Calculated properties

| Compound | Space group | Case | Theory | Remark | Result | lab value |
|---|---|---|---|---|---|---|
| monoclinic Sb4O5Br2 | P21/c, no. 14 | v_Br[0] center, 44-atom cell | HSE06 | doubtful | theoretical widest gap in the density of states around E_F 1.604 eV | undoped Sb4O5Br2 (P21/c): band gap 3.4 eV (powder, UV-vis absorption edge) |
| tetragonal HgAg2SiS4 | I-42m, no. 121 | - | HSE06 | - | theoretical widest gap in the density of states around E_F 1.558 eV; theoretical energy gap between occupied and unoccupied states 1.558 eV | - |
| monoclinic barium copper chromium telluride (BaCuCrTe3) | P21/m, no. 11 | - | HSE06 | - | theoretical widest gap in the density of states around E_F 0.382 eV; theoretical energy gap between occupied and unoccupied states 0.382 eV; maximum site-projected spin moment 3.469 μB | - |
| orthorhombic CdPbSTe | Pmm2, no. 25 | v_Cd[0] center, 32-atom cell | HSE06 | doubtful: a reported test of magnetic order or of stability may not show what is said of it | theoretical widest gap in the density of states around E_F 0.894 eV; theoretical energy gap between occupied and unoccupied states 0.894 eV | - |
| Mg3Ga2GeO8 | Cm | neutral Ga vacancy (site 1 of 2), 28-atom cell | HSE06 | - | theoretical widest gap in the density of states around E_F 1.701 eV; theoretical energy gap between occupied and unoccupied states 0.348 eV; total spin magnetic moment of the cell 3 μB; maximum site-projected spin moment 0.775 μB | - |
| tetragonal GaInPAs | P-4m2, no. 115 | P_As[0] center, 32-atom cell | GGA-PBEsol | - | theoretical widest gap in the density of states around E_F 0.396 eV; theoretical energy gap between occupied and unoccupied states 0.396 eV | - |
| hexagonal Hg3AsS4Cl | P63mc, no. 186 | - | GGA-PBEsol | doubtful: it relaxed to a cell whose proportions differ from the given one's by over 8% | theoretical widest gap in the density of states around E_F 1.388 eV; theoretical energy gap between occupied and unoccupied states 1.388 eV | band gap 2.41 eV (optical absorption) |
| orthorhombic hafnium zirconium oxide (HfZr3O8) | C222, no. 21 | Sc_Zr center (site 1 of 2), 1 in 12 | HSE03 | - | theoretical widest gap in the density of states around E_F 4.040 eV; theoretical energy gap between occupied and unoccupied states 1.246 eV; total spin magnetic moment of the cell 1 μB; maximum site-projected spin moment 0.446 μB | - |
| ScInGa2N4 | C2/m | neutral Ga-on-Sc antisite, 32-atom cell | LDA | - | theoretical widest gap in the density of states around E_F 1.240 eV; theoretical energy gap between occupied and unoccupied states 1.240 eV | - |
| alpha′-AlH3 | - | Zn_Al center (site 1 of 2), 1 in 18 | B3PW91 | - | theoretical widest gap in the density of states around E_F 2.906 eV; total spin magnetic moment of the cell 0.995 μB; maximum site-projected spin moment 0.081 μB | undoped AlH3 (R-3c): optical gap 3.72 eV (powder, UV-vis diffuse reflectance absorption edge) |
| In2Ga5P2As5 | P1 | Al substituting for In (next to 4 As), 1 in 4 | evGW0@PBEsol | - | theoretical widest gap in the density of states around E_F 1.454 eV; theoretical energy gap between occupied and unoccupied states 1.454 eV | - |
| monoclinic Zn2SeTe | Cm, no. 8 | Br_Te center (site 2 of 3), 1 in 9 | r²SCAN+D3(BJ)-ATM | - | theoretical widest gap in the density of states around E_F 1.402 eV; theoretical energy gap between occupied and unoccupied states 0.000 eV | undoped ZnSe0.5Te0.5 (alloy, F-43m): band gap 2.3 eV |
| zircon VGdO4 | - | - | RS-DDH | - | theoretical widest gap in the density of states around E_F 4.995 eV; theoretical energy gap between occupied and unoccupied states 4.995 eV; maximum site-projected spin moment 6.940 μB | - |
| cubic SnO2 | Pa-3, no. 205 | P_O center, 1 in 16 | TASK | - | theoretical widest gap in the density of states around E_F 1.267 eV; theoretical energy gap between occupied and unoccupied states 0.000 eV | SnO2 (phase not stated): band gap 3.5 eV (approximate value, undoped n-type) |
| Mg3GeSi4N8 | C2 | - | r²SCANh | - | theoretical widest gap in the density of states around E_F 1.333 eV; theoretical energy gap between occupied and unoccupied states 0.810 eV | - |
| orthorhombic magnesium nickel oxide (MgNiO2) | Pmmm, no. 47 | N_O center (next to 4 Mg and 2 Ni), 1 in 24 | HSE06 | - | theoretical widest gap in the density of states around E_F 2.295 eV; theoretical energy gap between occupied and unoccupied states 1.861 eV; total spin magnetic moment of the cell 1 μB; maximum site-projected spin moment 1.742 μB | - |
| antifluorite Mg2Ge | Fm-3m, no. 225 | Ta_Mg center, 1 in 32 | HSE06 | doubtful: the run may have ended in a false, metastable or unconverged electronic or spin state | theoretical widest gap in the density of states around E_F 0.570 eV | undoped Mg2Ge (cubic, Fm-3m): band gap 0.55 eV |
| monoclinic vanadium gallium oxide (V3GaO8) | Cm, no. 8 | Ti_V center (site 1 of 3), 11.1% Ti | HSE06 | doubtful: the cells may differ in a second way, such as a distortion that only some of them made, so their differences needn't come from the stated change | theoretical widest gap in the density of states around E_F 1.646 eV; theoretical energy gap between occupied and unoccupied states 1.646 eV | - |
| zinc selenide (ZnSe) | - | Ni_Zn center, 12.5% Ni | HSE06 | doubtful: the cells may be in different spin or electronic states, so their differences needn't come from the stated change | theoretical widest gap in the density of states around E_F 0.838 eV; theoretical energy gap between occupied and unoccupied states 0.838 eV; maximum site-projected spin moment 1.512 μB | ZnSe (F-43m): band gap 2.7 eV (p-type) |
| InGa2P3 | P3m1 | Si substituting for Ga (site 3 of 4), 1 in 12 | HSE06 | doubtful | theoretical widest gap in the density of states around E_F 1.359 eV | - |
| Sn6SiGe7 | R3m | Pb substituting for Sn (site 3 of 6), 5.56% Pb | HSE06 | - | theoretical widest gap in the density of states around E_F 0.248 eV; theoretical energy gap between occupied and unoccupied states 0.248 eV | - |
| cubic lithium titanium iridium silicide (LiTiIrSi) | F-43m, no. 216 | Ca_Li center, 1 in 16 | HSE06 | - | theoretical widest gap in the density of states around E_F 1.777 eV; theoretical energy gap between occupied and unoccupied states 0.000 eV | - |
| Ag2ZnSnS4 | I-42m | P substituting for Sn, 1 in 4 | HSE06 | - | theoretical widest gap in the density of states around E_F 1.056 eV; theoretical energy gap between occupied and unoccupied states 0.000 eV | - |
| Mg2C3 | Pnnm | - | LDA | - | theoretical widest gap in the density of states around E_F 1.587 eV; theoretical energy gap between occupied and unoccupied states 1.587 eV | - |